Within G0W0 with spin-orbit coupling, Zn2Ba2As2O [#12] is found to have a calculated band gap Eg of 1.62 eV.
CuCsF4 [#140] was studied in HSE06 hybrid DFT, where its calculated band gap Eg equals 3.22 eV.
Within HSE06 hybrid DFT, AlErO3 [#194] (remark: 4f levels left out) is found to have a calculated band gap Eg of 5.57 eV.
Within r2SCAN meta-GGA, In4PtPd [#123] is found to have a calculated band gap Eg of 0.00 eV.
Within HSE06 hybrid DFT, Sn2Bi2Te5 [#164] is found to have a calculated band gap Eg of 0.81 eV.
BaGaSiH [P3m1] was studied in G0W0 with spin-orbit coupling, where its calculated band gap Eg equals 1.07 eV.
Within HSE06 hybrid DFT, In2MgSe4 [#74] is found to have a calculated band gap Eg of 0.96 eV.
Within r2SCAN meta-GGA, Zn2CdNi3 [#123] is found to have a calculated band gap Eg of 0.00 eV.
N2H8PdCl6 [#225] was studied in HSE06+D3, where its calculated band gap Eg equals 2.25 eV.
Bi2Sr4O [#107] was studied in HSE06 hybrid DFT, where its calculated band gap Eg equals 1.44 eV.
Ba3ONBr [#156] was studied in HSE06 hybrid DFT, where its calculated band gap Eg equals 1.94 eV.
Within HSE06 hybrid DFT, CuLiBrCl [#160] is found to have a calculated band gap Eg of 3.20 eV.
MgLi2F4 [#65] (no spin) was studied in r2SCAN+U, where its calculated band gap Eg equals 8.88 eV.
Within HSE06 hybrid DFT, Au2Cs2P2S6 [#12] is found to have a calculated band gap Eg of 2.71 eV.
Measurements on Sc2ZnSe4 (Fd-3m) find a band gap of 1.35 eV (powder, diffuse reflectance). Within r2SCAN meta-GGA, Sc2ZnSe4 [#62] is found to have a calculated band gap Eg of 1.51 eV.
CoThH6 [#166] was studied in r2SCAN meta-GGA, where its calculated band gap Eg equals 0.00 eV.
Within HSE06 hybrid DFT, TlLuF6 [R-3] is found to have a calculated band gap Eg of 5.79 eV.
Al5Hf [#65] was studied in r2SCAN meta-GGA, where its calculated band gap Eg equals 0.00 eV.
Within r2SCAN meta-GGA, GaNaO2 [#166] is found to have a calculated band gap Eg of 4.04 eV.
Within r2SCAN meta-GGA, Mg3Hg2In [Pmma] is found to have a calculated band gap Eg of 0.00 eV.
Within HSE06 hybrid DFT, AgBaTeCl [#129] is found to have a calculated band gap Eg of 2.19 eV.
Within HSE06 hybrid DFT, PdCs2Se2 [#36] is found to have a calculated band gap Eg of 1.92 eV.
AlIn3As2Te3 [#8] was studied in HSE06 hybrid DFT, where its calculated band gap Eg equals 0.62 eV.
NbNaTeS [#186] was studied in HSE06 hybrid DFT, where its calculated band gap Eg equals 0.81 eV.
PbTi(BO3)2 [R-3] was studied in HSE06 hybrid DFT, where its calculated band gap Eg equals 3.98 eV.
Within r2SCAN meta-GGA, Zr6CoAs2 [P-62m] is found to have a calculated band gap Eg of 0.00 eV.
PtNd2BaO5 [#127] was studied in HSE06 hybrid DFT (remark: 4f levels left out), where its calculated band gap Eg equals 3.77 eV.
Within HSE06 hybrid DFT, AgThPO [#129] is found to have a calculated band gap Eg of 0.41 eV.
Experiment gives Bi2Se3 (R-3m) a band gap of 0.2 eV (trigonal layered, optical measurement). rhombohedral Bi2Se3 [R-3m] was studied in HSE06 hybrid DFT, where its calculated band gap Eg equals 0.82 eV.
Within G0W0 with spin-orbit coupling, KGeSiH [P63mc] is found to have a calculated band gap Eg of 2.41 eV.
Within HSE06 hybrid DFT, Rb2KZn2F7 [I4/mmm] is found to have a calculated band gap Eg of 6.66 eV.
Within G0W0 with spin-orbit coupling, IrTe6I3 [#167] is found to have a calculated band gap Eg of 1.19 eV.